compound  space group  case  method  remark  result  experimental value
Zn5S2SeTe2  R3m, #160  -  hybrid DFT (HSE06)  -  theoretical maximum bandgap in the neighbourhood of the Fermi energy 1.343 eV; theoretical occupied-unoccupied gap 1.343 eV  -
CaScCuS2Te  Cmcm, #63  Br_Te defect, 1 out of 6  hybrid DFT (HSE06)  -  theoretical maximum bandgap in the neighbourhood of the Fermi energy 0.963 eV; theoretical occupied-unoccupied gap 0.000 eV  -
Na3Ca3AlSb4  P63mc, #186  Bi_Ca defect, 1 out of 12  hybrid DFT (HSE06)  -  theoretical maximum bandgap in the neighbourhood of the Fermi energy 0.517 eV; theoretical occupied-unoccupied gap 0.000 eV  -
Li2BaSiSSe3  Cm  Sb substituting for Se (site 1 of 2), 1 in 12  DFT (r2SCAN)  -  theoretical maximum bandgap in the neighbourhood of the Fermi energy 1.237 eV; theoretical occupied-unoccupied gap 0.465 eV  -
Cd6Se5Te  Pm  P substituting for Se (site 3 of 5), 1 in 10  hybrid DFT (HSE06)  doubtful  theoretical maximum bandgap in the neighbourhood of the Fermi energy 1.001 eV; total magnetization of the cell 0.000 μ_B; highest spin magnetic moment among all atomic sites 0.000 μ_B  -
Ga4PAs2Sb  Amm2, #38  -  PBEsol0  -  theoretical maximum bandgap in the neighbourhood of the Fermi energy 1.071 eV; theoretical occupied-unoccupied gap 1.071 eV  -
SnSb2Te4  R-3m, #166  Cd_Sb defect, 1 out of 8  MVS  -  theoretical maximum bandgap in the neighbourhood of the Fermi energy 0.748 eV; theoretical occupied-unoccupied gap 0.000 eV  -
TaNbO5  C2  N substituting for O (site 2 of 6), 10% N  DFT (r2SCAN)  -  theoretical maximum bandgap in the neighbourhood of the Fermi energy 1.498 eV; theoretical occupied-unoccupied gap 0.593 eV  -
rhombohedral BiAlO3  R3c  Ir substituting for Bi, 25% Ir  HSE12  -  theoretical maximum bandgap in the neighbourhood of the Fermi energy 3.912 eV; theoretical occupied-unoccupied gap 3.912 eV  -
zinc blende gallium mononitride  -  Ir_Ga defect, 1 out of 16  DFT (PBEsol)  doubtful  theoretical maximum bandgap in the neighbourhood of the Fermi energy 0.651 eV  undoped GaN (cubic, F-43m): band gap = 3.3 eV
lithium nitrate (LiNO3)  C2/c, #15  -  PBE0@PBE  -  theoretical maximum bandgap in the neighbourhood of the Fermi energy 6.019 eV; theoretical occupied-unoccupied gap 6.019 eV  -
TiPtS3Se  Cm, #8  Ti_Pt^0 defect, 36 atoms per supercell  DD-r2SCANH+SOC  -  theoretical maximum bandgap in the neighbourhood of the Fermi energy 0.958 eV; theoretical occupied-unoccupied gap 0.958 eV  -
K2NaBP2  C2/m, #12  V_Na^0 defect, 36 atoms per supercell  hybrid DFT (HSE06)  doubtful: the k-mesh, or the interpolation on it, may be too coarse  theoretical maximum bandgap in the neighbourhood of the Fermi energy 2.248 eV; total magnetization of the cell 1 μ_B; highest spin magnetic moment among all atomic sites 0.067 μ_B  -
KZn2BO3Br2  R32, #155  S_O defect, 1 out of 12  hybrid DFT (HSE06)  -  theoretical maximum bandgap in the neighbourhood of the Fermi energy 4.773 eV; theoretical occupied-unoccupied gap 4.773 eV  undoped KZn2BO3Br2 (R32): optical gap = 6.01 eV (UV absorption edge)
BePbZn6S8  Cm, #8  Be_Zn^0 defect (site 3 of 6), 32 atoms per supercell  DFT (PBEsol)  -  theoretical maximum bandgap in the neighbourhood of the Fermi energy 0.816 eV; theoretical occupied-unoccupied gap 0.816 eV  -
GaAl3Sb4  Amm2, #38  Te_Sb defect (next to 4 Al), 1 out of 16  DFT (PBEsol)  -  theoretical maximum bandgap in the neighbourhood of the Fermi energy 0.525 eV; theoretical occupied-unoccupied gap 0.000 eV  -
HfTi4S10  P-3m1, #164  V_S^0 defect (site 5 of 5), 45 atoms per supercell  HSE06+D3(BJ)  -  theoretical maximum bandgap in the neighbourhood of the Fermi energy 0.480 eV; theoretical occupied-unoccupied gap 0.045 eV  -
Na3AlAs2  Ibam, #72  Se_As defect, 1 out of 16  DD-r2SCANH  -  theoretical maximum bandgap in the neighbourhood of the Fermi energy 1.442 eV; highest spin magnetic moment among all atomic sites 0.013 μ_B  -
KLiZnO2  C2/m, #12  Bi_Zn defect, 1 out of 6  HSEsol  -  theoretical maximum bandgap in the neighbourhood of the Fermi energy 1.659 eV; theoretical occupied-unoccupied gap 1.433 eV; total magnetization of the cell 1 μ_B; highest spin magnetic moment among all atomic sites 0.348 μ_B  -
Ba2YInSe5  P21, #4  Te_Se defect (next to 1 Y), 1 out of 20  hybrid DFT (HSE06)  -  theoretical maximum bandgap in the neighbourhood of the Fermi energy 1.935 eV; theoretical occupied-unoccupied gap 1.935 eV  undoped Ba2YInSe5 (Cmc21): band gap = 2.31 eV (powder, diffuse reflectance)
NaH3O2  Pbca  neutral O vacancy (3-fold site), 48-atom cell  r2SCAN-L  -  theoretical maximum bandgap in the neighbourhood of the Fermi energy 4.191 eV; theoretical occupied-unoccupied gap 4.191 eV  -
GeSH2  Cm, #8  S_Ge^0 defect, 36 atoms per supercell  hybrid DFT (HSE06)  doubtful  theoretical maximum bandgap in the neighbourhood of the Fermi energy 1.233 eV  -
thallium pentaphosphide (TlP5)  Pmc21, #26  Se_P defect (site 4 of 8), 1 out of 20  DFT (PBEsol)  doubtful  theoretical maximum bandgap in the neighbourhood of the Fermi energy 0.317 eV  -
CdZn5SSe5  P3m1, #156  Ga_Zn defect (site 1 of 5), 1 out of 15  DD-r2SCANH  -  theoretical maximum bandgap in the neighbourhood of the Fermi energy 1.621 eV; theoretical occupied-unoccupied gap 0.000 eV  -
stannite copper zinc tin selenide  -  Ti_Sn defect, 1 out of 5  hybrid DFT (HSE06)  -  theoretical maximum bandgap in the neighbourhood of the Fermi energy 1.006 eV; theoretical occupied-unoccupied gap 1.006 eV  undoped Cu2ZnSnSe4 (I-4): band gap = 1.04 eV
TlAsTe2  R3m, #160  V_Tl^0 defect, 28 atoms per supercell  DFT (r2SCAN)  -  theoretical maximum bandgap in the neighbourhood of the Fermi energy 0.778 eV; theoretical occupied-unoccupied gap 0.000 eV  undoped TlAsTe2 (amorphous): optical gap = 0.62 eV (300 K)
Mg2Zn2STe3  Pm  neutral Mg vacancy (next to 4 Te), 32-atom cell  r2SCAN+D3(BJ)-ATM  doubtful: the moment doesn't fit the electron count, so bands are partly filled on this k-mesh  theoretical maximum bandgap in the neighbourhood of the Fermi energy 1.586 eV; theoretical occupied-unoccupied gap 0.000 eV  -
CaMnF6  R-3  -  hybrid DFT (HSE06)  -  theoretical maximum bandgap in the neighbourhood of the Fermi energy 5.587 eV; theoretical occupied-unoccupied gap 5.587 eV; highest spin magnetic moment among all atomic sites 2.659 μ_B  -
ZrGe2N4  Cc, #9  Sc_Zr defect, 1 out of 4  DFT (r2SCAN)  doubtful  theoretical maximum bandgap in the neighbourhood of the Fermi energy 1.083 eV  -
La4Ti3O12  R-3, #148  -  optPBE-vdW  -  theoretical maximum bandgap in the neighbourhood of the Fermi energy 3.056 eV; theoretical occupied-unoccupied gap 3.056 eV  optical gap = 3.9 eV (at an unstated temperature, from a diffuse-reflectance Tauc plot, on a powder)
AcCd2BiO6  R3  Cl substituting for O (site 1 of 2), 1 in 18  DD-RSH-CAM  -  theoretical maximum bandgap in the neighbourhood of the Fermi energy 1.653 eV; theoretical occupied-unoccupied gap 1.330 eV; total magnetization of the cell 1 μ_B; highest spin magnetic moment among all atomic sites 0.251 μ_B  -
ilmenite-type zinc metagermanate  R-3, #148  Pb_Zn defect, 1 out of 8  GW (G0W0 from r2SCAN)  -  theoretical maximum bandgap in the neighbourhood of the Fermi energy 3.359 eV; theoretical occupied-unoccupied gap 3.359 eV  -